Computed values

| formula | symmetry | theory | shear modulus [GPa] | tensile modulus [GPa] | Poisson's ratio | mass density [g/cm³] | bulk modulus [GPa] | universal anisotropy | experiment |
|---|---|---|---|---|---|---|---|---|---|
| GaMnO3 | Cmcm, No. 63 | r2SCAN+U | 79.3 | 208 | 0.31 | 5.46 | 183 | 0.62 | - |
| ordered Hf1.5Zr0.5Zn | P4/mmm, No. 123 | DFT-r2SCAN | 52.9 | 137 | 0.30 | 10.7 | 114 | 2.1 | - |
| CrGaO6Rh | P4_2nm, No. 102 | DFT-r2SCAN | 99.4 | 261 | 0.31 | 5.96 | 229 | 2.6 | - |
| GeTe | R-3m, No. 166 | r2SCAN+rVV10 | 21.4 | 51.3 | 0.20 | 5.84 | 23.7 | 2.4 | GeTe (R3m): shear modulus = 23.4 GPa (ultrasonic pulse-echo time of flight), Young's modulus = 50.9 GPa (resonant ultrasound spectroscopy at room temperature), density = 6.14 g/cm³, bulk modulus = 35 GPa (synchrotron powder XRD in a diamond anvil cell); GeTe (rhombohedral, R3m): Poisson's ratio = 0.25 (ceramic, 300 K, derived from ultrasonic sound velocities) |
| Al2CuHf | P4/mmm, No. 123 | DFT-r2SCAN | 82.4 | 202 | 0.23 | 7.76 | 124 | 0.23 | - |
| SiTa2Te4 | P2_1/c, No. 14 | r2SCAN+rVV10 | 28.6 | 69.8 | 0.22 | 8.30 | 30.8 | 5.8 | - |
| PdPtV2 | P4/mmm, No. 123 | DFT-r2SCAN | 97.9 | 250 | 0.28 | 11.8 | 187 | 1.6 | - |
| Ti3TaSn2 | Cmmm | DFT-r2SCAN | 56.5 | 148 | 0.31 | 8.50 | 129 | 1.1 | - |
| C2CoMnSc | I-4m2, No. 119 | DFT-r2SCAN | 95.0 | 239 | 0.26 | 5.90 | 160 | 1.5 | - |
| AgBa8IrPt2 | P2/m, No. 10 | DFT-r2SCAN | 9.6 | 25.2 | 0.31 | 5.54 | 22.0 | 0.45 | - |
| ordered Hf0.5Zr0.5Ag3 | Pmm2, No. 25 | DFT-r2SCAN | 39.0 | 106 | 0.36 | 10.5 | 123 | 0.56 | - |
| Al3Ni2Rh | P4/mmm, No. 123 | DFT-r2SCAN | 92.6 | 239 | 0.29 | 6.80 | 189 | 1.0 | - |